Calculated properties

DFT-PBEsol gives InYGeSiO7 [P1] (ε_biax = -1% in the (001) plane) a calculated band gap of 3.04 eV.
GFN1-xTB (tight binding) predicts that BN [P-6m2] (under uniaxial strain of +1.5% in the [11-20] direction) (remark: without LO-TO splitting) has a highest zone-center phonon of 1236 cm⁻¹. Experiment gives unstrained BN (hexagonal, P63/mmc) a highest zone-centre phonon of 1370 cm⁻¹ (Lorentz oscillator parameters from literature infrared data).
hybrid DFT (HSE06) gives chalcopyrite InAgSe2 a calculated band gap of 0.93 eV. Experiment gives it a band gap of 1.24 eV (chalcopyrite).
SevenNet-0 (machine-learned potential) predicts that an ultrathin sheet of BiTeCl (remark: without LO-TO splitting) has a highest zone-center phonon of 173 cm⁻¹.
DFT-PBEsol predicts that AuZr2 [I4/mmm] (remark: without LO-TO splitting) has a highest zone-center phonon of 213 cm⁻¹.
DFT-PBE gives KSrCO3F [P-6m2] (+1.5% uniaxial strain along [0001]) a lowest optical phonon at the zone centre (negative if imaginary) of 71.30 cm⁻¹, a mean electronic relative permittivity of 2.298, a long-wavelength refractive index (mean over directions) of 1.516 and a birefringence (extraordinary less ordinary index) of -0.119. In experiments on unstrained KSrCO3F (P-6m2), the size of the birefringence is 0.1049 (at 1064 nm, refractive indices measured at five wavelengths).
DFT-PBE predicts that ZnCNi3 [Pm-3m] has a formation energy of -0.08 eV per atom.
DFT-PBE predicts that FeTe2 [P-3m1] (remark: not the ground state) has a density of states within about 0.2 eV of the Fermi level of 1.150 states/eV per atom, a mean Fermi velocity of 2.220 10⁵ m/s, a spin polarisation near the Fermi level of -68.84 % and a largest spin moment on one atom of 1.533 μB.
DFT-PBEsol predicts that a sheet of PtS2 has a mean in-plane Young's modulus of the sheet of 81.51 N/m.
DFT (r2SCAN) predicts that AlB3N4 [P-4m2] (ε_biax = -3% in the (110) plane) has a calculated smallest direct gap of 3.748 eV.
PET-OMAD-S (machine-learned potential) gives CoPtO2 delafossite a volume of 10.1 Å³ per atom.
DFT-PBEsol predicts that Ir2Se3 [Pbcn] (remark: doubtful: the gap is so narrow that the bands may be crossed or inverted) has a calculated band gap of 0.05 eV.